Simulation summary

- K2Hf2O5 [C2/m]: DFT (r2SCAN) magnetic moment per atom 0.00 μB per atom
- CuMgBeAlS4 [I-4]: DFT (r2SCAN) crystal density 2.87 g cm⁻³, energy above the lowest-energy combination of other phases 28 meV atom⁻¹, cohesive energy per atom 4.28 eV/atom
- Co2TiSi [P6_3/mmc]: DFT (r2SCAN) largest site-resolved magnetic moment 1.03 Bohr magnetons, net magnetization 0.00 T, magnitude of the spin polarisation of the Fermi-level density of states 0.00 %, ferromagnetic stabilization energy relative to the lowest competing magnetic order -14 meV per magnetic atom [experiment: Co2TiSi (Fm-3m): saturation moment per atom = 0.4725 μB (polycrystal, 2 K, SQUID-VSM saturation magnetization)]
- zinc-blende BAs, H interstitial (H_i): the study of a defect in HSE06 (with r²SCAN's lattice and size correction) depth of the defect donor level from the conduction band edge (HSE06 hybrid functional) 1.07 eV, min(ET − EV, EC − ET) for the deepest defect level in HSE06 0.76 eV